DFT results

Crystal; Symmetry; Case; Theory; Computed band gap [eV]; measured
WTiRu6; P-6m2; -; HSEsol; 0.00; -
Cs2NaAlF6; Fm-3m, cubic; -; PBEsol; 6.98; -
WVC2; R-3m, rhombohedral; -; r²SCAN; 0.00; -
B4PAsSb2; R3m; -; AK13; 1.09; -
Zn2Cd4Te5Se; Cm, monoclinic; -; evGW0@r2SCAN; 1.71; -
potassium calcium bromide; Cmcm, orthorhombic; biaxially strained by -2.25% in the (001) plane, cell otherwise fixed; DD-r2SCANH; 7.49; -
NbTe2Cl2; C2/m; -; HSE06+D3(BJ); 0.53; -
AgAuCdGeTe4; I-4; -; SCAN; 0.00; -
Pb4CdSTe4; R-3m, rhombohedral; biaxially strained by +1.6% in the (0001) plane, cell otherwise fixed; GW (G0W0 from r2SCAN); 0.98; -
Ge2N2O; Cmc21; -0.8% biaxial strain in the (001) plane; HSE06; 4.54; -
NaRb2TlBr6; R-3, rhombohedral; at the lattice parameters of NaRb2TlCl6; HSE06; 2.52; -
LiZrSe2; P-3m1, trigonal; -0.75% [0001] uniaxial strain; HSEsol; 0.00; -
β-lead dioxide; P42/mnm, tetragonal; under biaxial strain of -1.2% in the (100) plane; HSE12s; 0.89; unstrained PbO2 (β, P42/mnm): optical gap = 1.7 eV
Hf4AsPTe4; C2/m, monoclinic; -; BEEF-vdW; 0.00; -
In3GaAs4; P-4m2, tetragonal; -; evGW@r2SCAN; 0.46; In3GaAs4 (alloy, F-43m): band gap = 0.57 eV (13 K, photoluminescence)
MgZnO2; Pmmn; +1.5% biaxial strain in the (100) plane; B1WC; 3.80; MgZnO2 (alloy, P63mc): band gap = 4.5 eV (film)
AlB2-type tantalum diboride; P6/mmm, hexagonal; -; sX-LDA; 0.00; band gap = 0 eV (metallic, no gap)
Ta5Mo; C2/m, monoclinic; at the lattice parameters of V5Mo; PBEsol; 0.00; -
GaAlO3; R3m; at 1 GPa; LDA (VWN); 2.58; GaAlO3 (alloy, R-3c): band gap = 6.45 eV (film, XPS energy-loss onset)
Ga4P3Sb; I-42m, tetragonal; -; HSE06; 1.63; -
GaAlSb2; P21/m; -; r2SCANh; 0.70; -
NbVAu8; Cmmm, orthorhombic; -; PBEsol; 0.00; -
chalcostibite CuSbS2; Pnma; +1.2% biaxial strain in the (100) plane; HSE06; 1.46; unstrained CuSbS2 (Pnma): band gap = 1.4 eV (powder, diffuse reflectance)
Cs2H2SSe; P1; -; r²SCAN; 3.38; -
GaAl2BN4; I-4, tetragonal; at a pressure of 4 GPa; PBEsol; 2.99; -
Al6PAs4Sb; Pmm2, orthorhombic; -; HSE06; 1.67; -
PbB2S2OF2; Cm; -; HSE06; 3.46; -
HfTiSe4; P2/m, monoclinic; biaxially strained by +2% in the (100) plane, cell otherwise fixed; HSEsol; 0.62; -
3R-molybdenum disulfide; -; -; rVV10; 0.83; -
BaCaZn2Al2; P-3m1, trigonal; -; HSEsol; 0.00; -
Cu4SSeTe2; P3m1, trigonal; -; PBEsol; 0.00; -
Ba2SSe; R-3m, rhombohedral; at the lattice parameters of Pb2SSe; HSE06; 2.32; -